{"formula": "Tm2S3", "sg": "R-3c", "xc": "DFT-HSE06", "mean atomic volume [Å3/atom]": 24.2, "expt.": "volume 24.11 Å³/atom (diffraction)"}
{"formula": "YMnPd₂Sb₂", "sg": "#115", "xc": "DFT-PBE", "max. atomic moment [Bohr magnetons]": 4.08, "spontaneous magnetization [T]": 0.36, "absolute value of the spin polarization at E_F [%]": 48, "energy of the lowest non-ferromagnetic order relative to the ferromagnetic state [meV per magnetic atom]": 56}
{"formula": "Na₂Ag₃O₄", "sg": "#12", "xc": "DFT-r2SCAN", "net spin moment [μB per atom]": 0.00}
{"formula": "Rb3CuSnO5", "sg": "P21/m", "xc": "DFT-HSE06", "theoretical band gap [eV]": 2.05}
{"formula": "Ce₂Rh₂In", "sg": "#127", "xc": "DFT-r2SCAN", "mean atomic volume [Å3/atom]": 21.6}
{"formula": "Na₃AsS₃", "sg": "#161", "xc": "r2SCAN+rVV10", "net spin moment [μB per atom]": 0.00}
{"formula": "Np₃Rh₄Ge₄", "sg": "#71", "xc": "DFT-r2SCAN", "max. atomic moment [Bohr magnetons]": 3.62, "spontaneous magnetization [T]": 0.00, "absolute value of the spin polarization at E_F [%]": 0.0, "energy of the lowest non-ferromagnetic order relative to the ferromagnetic state [meV per magnetic atom]": -101}
{"formula": "Ti₄Ni₉Pd₃", "sg": "#164", "xc": "DFT-r2SCAN", "net spin moment [μB per atom]": 0.00}
{"formula": "Rb2Li11Se6", "sg": "R3m", "xc": "DFT-r2SCAN", "mean atomic volume [Å3/atom]": 23.5}
{"formula": "RaSrSnO₄", "sg": "#12", "xc": "DFT-r2SCAN", "formation enthalpy [eV atom⁻¹]": -2.54}
{"formula": "N₃S₄Cl", "sg": "#63", "xc": "r2SCAN+D4", "formation enthalpy [eV atom⁻¹]": 0.33}
{"formula": "Na5AuAs2", "sg": "R-3m", "xc": "r2SCAN+rVV10", "formation enthalpy [eV atom⁻¹]": -0.55}